formula & space group & case & theory & remark & computed smallest direct gap [eV] & experiment \\
\hline
lithium zinc phosphide (LiZnP) & - & (110)-cut slab, thickness ≈ 14 Å, Cu substituted for the outermost Li & PBE & - & 0.569 & - \\
cassiterite (SnO$_{2}$) & - & (001) face, thickness t = 8.0 Å & revTPSS & - & 0.725 & bulk SnO2 (P42/mnm): band gap 3.6 eV (0 K) \\
LaOBiS2 & P4/nmm & - & HSE06@PBE & - & 1.265 & band gap 1.0 eV (tetragonal layered, CeOBiS2 type, powder, diffuse reflectance) \\
silver titanium sulfide (Ag$_{4}$TiS$_{4}$) & I$\bar{4}$2m & - & HSE03 & - & 2.427 & - \\
TlBiSeTe & R3m & - & HSE06@PBE & - & 0.398 & - \\
ordered MoS$_{0.5}$Se$_{1.5}$ & Cm & two-dimensional (2D) nanosheet, 2 layers thick & HSE06@PBE & - & 1.650 & - \\
antifluorite Mg$_{2}$Si & - & - & HSE06@PBE & - & 2.572 & smallest direct gap 2.17 eV (roughly, at 77 K, by reflectivity) \\
alpha-cristobalite-like CO2 & P41212 & (100) surface, 4.1 Å film & HSE06@PBE & - & 6.971 & - \\
hafnium oxide (HfO$_{2}$) & Pca2$_{1}$ & (100) face, thickness t = 5.2 Å & HSE06@PBE & - & 5.845 & bulk HfO2 (monoclinic, P21/c): smallest direct gap 5.61 eV (powder, 300 K, diffuse reflectance) \\
rock-salt SrS & Fm-3m & (110) surface, 16.9 Å film & r²SCAN & - & 2.524 & bulk SrS (NaCl type, Fm-3m): smallest direct gap 4.83 eV (single crystal, 2 K, direct gap at X point) \\
Sn$_{3}$SeTe$_{2}$ & P$\bar{3}$m1 & (10$\bar{1}$0) face, thickness t = 11.3 Å & PBEsol & doubtful: the gap is so narrow that the bands may be crossed or inverted & 0.037 & - \\
PdSeS & Pca2$_{1}$ & (100) face, thickness t = 8.7 Å & HSE06 & - & 0.669 & bulk PdSeS (alloy, Pbca): band gap 0.65 eV \\